{"compound": "K₂SO₄", "space_group": "I4/mmm", "method": "DFT (LDA)", "remark": "doubtful: it includes the strain energy of another functional's geometry", "formation energy per atom [eV atom⁻¹]": -1.39, "experimental value": "K2SO4 (II, Pnma): formation enthalpy = -342.66 kcal/mol (298 K)"}
{"compound": "ordered In₀.₂₅Ga₀.₇₅As₀.₅Sb₀.₅", "space_group": "R3m", "method": "revTPSS", "remark": "doubtful: it includes the strain energy of another functional's geometry", "formation energy per atom [eV atom⁻¹]": -0.12}
{"compound": "ScNiAl", "space_group": "P6̄2m", "method": "DFT (LDA)", "remark": "doubtful: it includes the strain energy of another functional's geometry", "formation energy per atom [eV atom⁻¹]": -0.65}
{"compound": "B₃N₂Sb", "space_group": "P3m1", "method": "rev-vdW-DF2", "formation energy per atom [eV atom⁻¹]": 0.06}
{"compound": "WRhNi₄", "space_group": "F4̄3m", "method": "hybrid DFT (HSE06)", "formation energy per atom [eV atom⁻¹]": 0.09}
{"compound": "TaW4Ti", "space_group": "Cmm2", "method": "DFT (r2SCAN)", "formation energy per atom [eV atom⁻¹]": 0.00}
{"compound": "ordered Mg₀.₇₅Zn₀.₂₅O", "space_group": "P4/mmm", "method": "WC", "remark": "doubtful: it includes the strain energy of another functional's geometry", "formation energy per atom [eV atom⁻¹]": -2.43}
{"compound": "cubic CsCdCl₃", "method": "DFT-PBEsol", "formation energy per atom [eV atom⁻¹]": -1.53, "experimental value": "CsCdCl3 (6-layer polytype, P63/mmc): formation enthalpy = -873 kJ/mol, or -1.81 eV/atom (powder, 298.1 K, solution calorimetry)"}
{"compound": "Ba4LaNd3N4", "space_group": "I4mm", "method": "MACE-MPA-0 (machine-learned potential)", "formation energy per atom [eV atom⁻¹]": -0.70}
{"compound": "Y₂ScAu₃O₆", "space_group": "C2/m", "method": "r2SCAN+D3(BJ)", "remark": "doubtful: it includes the strain energy of another functional's geometry", "formation energy per atom [eV atom⁻¹]": -2.45}
{"compound": "Ru₂O₅", "space_group": "C2/m", "method": "RPA@r2SCAN", "remark": "doubtful: it includes the strain energy of another functional's geometry", "formation energy per atom [eV atom⁻¹]": -0.70}
{"compound": "BeMg3SeTe2S", "space_group": "Cm", "method": "r2SCAN+D3(BJ)", "remark": "doubtful: it includes the strain energy of another functional's geometry", "formation energy per atom [eV atom⁻¹]": -1.01}